First-principles data

bixbyite alumina (#206) / GGA-PBE / E_f -3.0 eV atom⁻¹ [expt.: Al2O3 (corundum, R-3c): formation enthalpy -1670 kJ/mol (293 K)]
tantalum diarsenide (#139) / PET-OMat-S (machine-learned potential) (remark: doubtful: it includes the strain energy of another functional's geometry) / E_f -0.2 eV atom⁻¹
Cu6PdSn (#123) / GGA-PBE / E_f 0.0 eV atom⁻¹
YRu3Si2 (P6/mmm) / r2SCAN meta-GGA (remark: doubtful: it includes the strain energy of another functional's geometry) / E_f -0.7 eV atom⁻¹
W2S3Se (#164) / rev-vdW-DF2 / E_f -0.9 eV atom⁻¹
isoferroplatinum (Pt3Fe) / PW91 / E_f -0.2 eV atom⁻¹ [expt.: formation enthalpy -82.78 kJ/mol (high-temperature direct synthesis calorimetry)]
Rh3Co2Al5 (#12) / rSCAN (remark: doubtful: it includes the strain energy of another functional's geometry) / E_f -0.9 eV atom⁻¹
HfSi5N8 (#216) / GGA-PBEsol / E_f -1.1 eV atom⁻¹